First-principles data

At the r²SCAN+U level, SrV8O20 (P2) shows a computed energy gap of 0.66 eV. According to HSE06, monoclinic Cu2GeS3 has a computed energy gap of 1.24 eV. Experimentally, it has a band gap of 1.59 eV (exciton photoluminescence). According to r2SCAN, YIr3Ga2 (P6/mmm) has a computed energy gap of 0.00 eV. At the HSE06 level, MoHgO4 (C2/c) shows a computed energy gap of 3.57 eV. According to GW (G0W0 from HSE06), CaLiH3 (R-3c) has a computed energy gap of 4.71 eV. At the HSE06 level, YLuCl6 (Cc) shows a computed energy gap of 6.10 eV. According to r²SCAN+D4, ZrCl2 (P-3m1) has a computed energy gap of 0.00 eV. According to HSE06, CsIO3 (Pmn21) has a computed energy gap of 4.23 eV. Experiment gives CsIO3 (R3m) a band gap of 4.2 eV (powder). At the r2SCAN level, ZrSrO3 (Cmcm) shows a computed energy gap of 4.10 eV. According to PBE0, TcMn2RbN4 (I-42m) has a computed energy gap of 1.54 eV. At the r2SCAN level, CsCl-type ZnLa shows a computed energy gap of 0.00 eV. In the lab, it shows a band gap of 0 eV (B2, a metal, no gap). According to HSE06, PdSi2Se5 (Cm) has a computed energy gap of 1.67 eV. According to r2SCAN, KNbO3 (P4mm) has a computed energy gap of 2.00 eV. At the an optimally tuned hybrid level, B2O2NH (Cc) shows a computed energy gap of 8.86 eV. At the HSE06 level, AgSH (Aem2) shows a computed energy gap of 2.90 eV. According to BEEF-vdW, InNi (P6/mmm) has a computed energy gap of 0.00 eV. At the r²SCAN0 level, KH2PO4 (Cm) shows a computed energy gap of 8.16 eV. In the lab, KH2PO4 (tetragonal paraelectric, I-42d) shows a band gap of 7.6 eV. According to HSE06, AgNbSe2 (P63/mmc) has a computed energy gap of 0.36 eV. At the HSE06 level, GaNaH4 (Cmcm) shows a computed energy gap of 2.50 eV. At the r2SCAN level, L21 InAg2Tm (remark: 4f levels left out) shows a computed energy gap of 0.00 eV. According to HSE06, MgSnO4H2 (P1) has a computed energy gap of 4.91 eV. At the r2SCAN level, Mn3LiNaS4 (P-42m) shows a computed energy gap of 2.09 eV. According to HSE06, Mg6Y2S9 (C2/m) has a computed energy gap of 2.93 eV. At the r²SCAN+rVV10 level, Cs2SnSb2 (Ibam) shows a computed energy gap of 0.83 eV. At the r²SCAN+rVV10 level, BiAgSe2 (Fd-3m) shows a computed energy gap of 0.75 eV. As measured, BiAgSe2 (P-3m1) has a band gap of 0.6 eV (at an unstated temperature). At the r²SCANh level, PdMg2H4 (I-42m) shows a computed energy gap of 1.55 eV. At the PBE level, Bi4Ti3Er (Fmmm) (remark: 4f levels left out) shows a computed energy gap of 0.00 eV. At the DD-r²SCANH level, MgLi2SiO4 (Pc) shows a computed energy gap of 9.30 eV. At the HSE06 level, Lu2BaO4 (Fd-3m) shows a computed energy gap of 4.44 eV. According to PBE, GaCoFe (P63/mmc) has a computed energy gap of 0.00 eV. At the PBE level, TaLuO4 (P4/nbm) shows a computed energy gap of 1.76 eV. According to HSE06, YPd2Bi (Fm-3m) has a computed energy gap of 0.00 eV.